{"formula": "tetragonal Br6CsNaPb2", "sg": "P4/mmm, no. 123", "xc": "PBEsol", "lattice constant a [Å]": 5.858, "lattice constant c [Å]": 11.73, "density [g/cm³]": 4.331, "mean distance to the nearest neighbour [Å]": 3.157}
{"formula": "NiZnGa2", "sg": "P-3m1", "case": "at 6 GPa", "xc": "PBEsol", "lattice constant a [Å]": 3.756, "lattice constant c [Å]": 4.774, "density [g/cm³]": 7.501, "mean distance to the nearest neighbour [Å]": 2.380, "shortest distance from Ga to its first shell of neighbours [Å]": 2.377, "longest distance from Ga to its first shell of neighbours [Å]": 2.914}
{"formula": "Cs2CuNbSe4", "sg": "Fddd", "case": "at 1 GPa", "xc": "PBEsol", "lattice constant a [Å]": 5.696, "lattice constant b [Å]": 14.09, "lattice constant c [Å]": 24.56, "density [g/cm³]": 4.977, "mean distance to the nearest neighbour [Å]": 2.700, "shortest distance from Se to its first shell of neighbours [Å]": 2.405, "lab value": "Cs2CuNbSe4 (Fddd): a = 5.804, b = 14.486, c = 25.418 Å (293 K, X-ray diffraction, on the paper's own axes)"}
{"formula": "L12 FeNi3", "sg": "Pm-3m, no. 221", "xc": "PBE", "lattice constant a [Å]": 3.544, "density [g/cm³]": 8.654, "mean distance to the nearest neighbour [Å]": 2.506, "lab value": "a = 3.54 Å (L1_2)"}
{"formula": "triclinic MnNaO2", "sg": "P-1, no. 2", "case": "biaxially strained by -1.2% in the (001) plane", "xc": "PBEsol", "lattice constant a [Å]": 2.796, "lattice constant b [Å]": 3.144, "lattice constant c [Å]": 5.559, "density [g/cm³]": 4.325, "mean distance to the nearest neighbour [Å]": 2.008, "shortest distance from Na to its first shell of neighbours [Å]": 2.336, "lab value": "unstrained MnNaO2 (β, Pmmn): density = 4.2 g/cm³"}
{"formula": "hexagonal C2HfSi", "sg": "P63mc, no. 186", "xc": "PBEsol", "lattice constant a [Å]": 3.345, "lattice constant c [Å]": 10.72, "density [g/cm³]": 7.375, "mean distance to the nearest neighbour [Å]": 1.945}
{"formula": "orthorhombic C2Mn2Tm", "sg": "Fddd, no. 70", "xc": "PBE", "lattice constant a [Å]": 6.207, "lattice constant b [Å]": 8.279, "lattice constant c [Å]": 8.809}
{"formula": "rutile GeO2", "sg": "P42/mnm, no. 136", "xc": "LDA", "lattice constant a [Å]": 4.384, "lattice constant c [Å]": 2.872, "density [g/cm³]": 6.296, "mean distance to the nearest neighbour [Å]": 1.874, "shortest distance from O to its first shell of neighbours [Å]": 1.874, "longest distance from O to its first shell of neighbours [Å]": 1.895, "lab value": "a = 4.395, c = 2.852 Å (argutite (tetragonal)), density = 6.239 g/cm³ (tetragonal, 298 K)"}
{"formula": "trigonal Al3Cu2", "sg": "P-3m1, no. 164", "case": "biaxially strained by -0.8% in the (0001) plane", "xc": "PBE", "lattice constant a [Å]": 4.109, "lattice constant c [Å]": 5.061, "density [g/cm³]": 4.668, "mean distance to the nearest neighbour [Å]": 2.478, "shortest distance from Cu to its first shell of neighbours [Å]": 2.471, "longest distance from Cu to its first shell of neighbours [Å]": 2.877, "lab value": "unstrained Al3Cu2 (τ3, P-3m1): a = 4.106, c = 5.094 Å"}
{"formula": "10H-ZnS", "sg": "P63mc", "case": "-1.5% uniaxial strain along [11-20]", "xc": "r2SCAN", "lattice constant a [Å]": 3.812, "lattice constant c [Å]": 31.19, "density [g/cm³]": 4.165, "mean distance to the nearest neighbour [Å]": 2.325, "shortest distance from S to its first shell of neighbours [Å]": 2.323, "longest distance from S to its first shell of neighbours [Å]": 2.335, "lab value": "unstrained ZnS (hexagonal, P63mc): density = 3980 kg/m³, or 3.98 g/cm³ (298 K); unstrained ZnS (wurtzite 10H, P63mc): a = 3.824, c = 31.2 Å"}
{"formula": "monoclinic Bi2O11V4", "sg": "C2/m, no. 12", "xc": "PBE+U", "lattice constant a [Å]": 14.51, "lattice constant b [Å]": 3.880, "lattice constant c [Å]": 10.07, "β of the conventional cell [°]": 132.3}
{"formula": "tetragonal C3HfTa2", "sg": "I4/mmm, no. 139", "xc": "PBE", "lattice constant a [Å]": 3.205, "lattice constant c [Å]": 13.56, "density [g/cm³]": 13.74, "mean distance to the nearest neighbour [Å]": 2.244}
{"formula": "millerite (NiS)", "case": "biaxially strained by +2% in the (0001) plane", "xc": "PBEsol", "lattice constant a [Å]": 9.602, "lattice constant c [Å]": 3.047, "density [g/cm³]": 5.575, "mean distance to the nearest neighbour [Å]": 2.239, "shortest distance from Ni to its first shell of neighbours [Å]": 2.239, "longest distance from Ni to its first shell of neighbours [Å]": 2.528, "lab value": "unstrained NiS (millerite, R3m): a = 9.62, c = 3.16 Å, density = 5.5 g/cm³ (specific gravity)"}
{"formula": "TaMoCuAl5", "sg": "P4/mmm", "case": "-1% biaxial strain in the (001) plane", "xc": "r2SCAN", "lattice constant a [Å]": 3.748, "lattice constant c [Å]": 8.398, "density [g/cm³]": 6.690, "mean distance to the nearest neighbour [Å]": 2.650, "shortest distance from Ta to its first shell of neighbours [Å]": 2.650, "longest distance from Ta to its first shell of neighbours [Å]": 2.907}
{"formula": "monoclinic B3CTi4", "sg": "Pm, no. 6", "case": "biaxially strained by +0.8% in the (001) plane", "xc": "PBE", "lattice constant a [Å]": 4.574, "lattice constant b [Å]": 3.008, "lattice constant c [Å]": 6.042, "density [g/cm³]": 4.712, "mean distance to the nearest neighbour [Å]": 2.052, "shortest distance from B to its first shell of neighbours [Å]": 1.768}
{"formula": "zinc blende NNb", "xc": "LDA", "lattice constant a [Å]": 4.697, "density [g/cm³]": 6.855, "mean distance to the nearest neighbour [Å]": 2.034, "lab value": "NNb (fcc, Fm-3m): density = 8.47 g/cm³"}
{"formula": "hexagonal B2Co3Gd", "sg": "P6/mmm, no. 191", "case": "uniaxially strained by -3% along [0001]", "xc": "PBEsol", "lattice constant a [Å]": 5.023, "lattice constant c [Å]": 2.877, "density [g/cm³]": 9.396, "mean distance to the nearest neighbour [Å]": 2.181, "shortest distance from B to its first shell of neighbours [Å]": 2.042, "longest distance from B to its first shell of neighbours [Å]": 2.042, "lab value": "unstrained B2Co3Gd (P6/mmm): a = 5.074, c = 3.039 Å (diffraction)"}
{"formula": "orthorhombic ordered Sn0.75Si0.25O2", "sg": "Immm, no. 71", "xc": "PBE", "lattice constant a [Å]": 6.209, "lattice constant b [Å]": 6.636, "lattice constant c [Å]": 6.657, "density [g/cm³]": 6.202, "mean distance to the nearest neighbour [Å]": 1.923}
{"formula": "orthorhombic Br2LaN2Sb", "sg": "Pmm2, no. 25", "xc": "PBE+D3(BJ)", "lattice constant a [Å]": 3.764, "lattice constant b [Å]": 4.138, "lattice constant c [Å]": 9.185, "density [g/cm³]": 5.207, "mean distance to the nearest neighbour [Å]": 2.427}
{"formula": "Na2SO", "sg": "P31m", "xc": "PBE", "lattice constant a [Å]": 7.178, "lattice constant c [Å]": 4.839, "density [g/cm³]": 2.169, "mean distance to the nearest neighbour [Å]": 2.057}
{"formula": "Mn4Al3C2", "sg": "P4/mmm", "xc": "PBE", "lattice constant a [Å]": 8.170, "lattice constant c [Å]": 2.759}
{"formula": "InTe-II", "xc": "PBE", "lattice constant a [Å]": 6.264, "density [g/cm³]": 6.551, "mean distance to the nearest neighbour [Å]": 3.132, "shortest distance from In to another atom [Å]": 3.132, "lab value": "a = 6.177 Å (298 K); InTe (I4/mcm): density = 6.29 g/cm³ (298 K)"}
{"formula": "monoclinic CdSeTeZn", "sg": "Pm, no. 6", "case": "biaxially strained by -1% in the (001) plane", "xc": "PBE", "lattice constant a [Å]": 7.060, "lattice constant b [Å]": 4.315, "lattice constant c [Å]": 7.675, "density [g/cm³]": 5.460, "mean distance to the nearest neighbour [Å]": 2.588, "shortest distance from Se to its first shell of neighbours [Å]": 2.481}
{"formula": "rhombohedral AlIn2O6Sc", "sg": "R3, no. 146", "xc": "PBEsol", "lattice constant a [Å]": 5.275, "lattice constant c [Å]": 13.99, "density [g/cm³]": 5.876, "mean distance to the nearest neighbour [Å]": 1.985, "shortest distance from In to its first shell of neighbours [Å]": 2.113, "longest distance from In to its first shell of neighbours [Å]": 2.293}
{"formula": "tetragonal HfO5W", "sg": "I4mm, no. 107", "case": "external pressure of 8 GPa", "xc": "PBE", "lattice constant a [Å]": 5.299, "lattice constant c [Å]": 9.166, "density [g/cm³]": 5.708, "mean distance to the nearest neighbour [Å]": 1.849, "mean distance from the Hf site to its 5 nearest neighbours [Å]": 1.978}
{"formula": "tetragonal O6RuSr2Zr", "sg": "I4/m, no. 87", "xc": "PBE", "lattice constant a [Å]": 5.705, "lattice constant c [Å]": 8.166, "density [g/cm³]": 5.792, "mean distance to the nearest neighbour [Å]": 2.138, "shortest distance from Sr to its first shell of neighbours [Å]": 2.654, "longest distance from Sr to its first shell of neighbours [Å]": 3.105}
{"formula": "Ag2In", "sg": "Pmm2", "case": "+2.4% biaxial strain in the (100) plane", "xc": "PBE", "lattice constant a [Å]": 3.053, "lattice constant b [Å]": 4.925, "lattice constant c [Å]": 16.50, "density [g/cm³]": 8.850, "mean distance to the nearest neighbour [Å]": 2.979, "shortest distance from In to its first shell of neighbours [Å]": 2.991}
{"formula": "rhombohedral Mg4O7Zn3", "sg": "R-3m, no. 166", "case": "biaxially strained by -1.2% in the (0001) plane", "xc": "r2SCAN", "lattice constant a [Å]": 2.957, "lattice constant c [Å]": 51.66, "density [g/cm³]": 5.163, "mean distance to the nearest neighbour [Å]": 2.099, "shortest distance from Mg to its first shell of neighbours [Å]": 2.082, "longest distance from Mg to its first shell of neighbours [Å]": 2.097}
{"formula": "trigonal Bi2SbTe3", "sg": "P3m1, no. 156", "case": "biaxially strained by +2% in the (0001) plane", "xc": "PBE+D3(BJ)", "lattice constant a [Å]": 4.467, "lattice constant c [Å]": 23.14, "density [g/cm³]": 7.661, "mean distance to the nearest neighbour [Å]": 3.093, "shortest distance from Bi to its first shell of neighbours [Å]": 3.076, "longest distance from Bi to its first shell of neighbours [Å]": 3.476}
{"formula": "orthorhombic Ag9AuIn2", "sg": "Cmmm, no. 65", "case": "external pressure of 3 GPa", "xc": "r2SCAN", "lattice constant a [Å]": 5.778, "lattice constant b [Å]": 17.52, "lattice constant c [Å]": 4.161, "density [g/cm³]": 11.02, "mean distance to the nearest neighbour [Å]": 2.881, "shortest distance from In to its first shell of neighbours [Å]": 2.889}
{"formula": "AlF3", "sg": "Pm-3m", "case": "+1.5% biaxial strain in the (111) plane", "xc": "PBEsol", "lattice constant a [Å]": 3.628, "density [g/cm³]": 2.923, "mean distance to the nearest neighbour [Å]": 1.814, "shortest distance from Al to its first shell of neighbours [Å]": 1.814, "longest distance from Al to its first shell of neighbours [Å]": 1.814, "strain normal to the (111) plane [%]": -1.388, "lab value": "unstrained AlF3 (trigonal, R-3c): density = 3.1 g/cm³"}
{"formula": "orthorhombic BiNiO3", "xc": "LDA", "lattice constant a [Å]": 5.427, "lattice constant b [Å]": 7.452, "lattice constant c [Å]": 5.284, "density [g/cm³]": 9.812, "mean distance to the nearest neighbour [Å]": 2.002, "shortest distance from Bi to its first shell of neighbours [Å]": 2.306}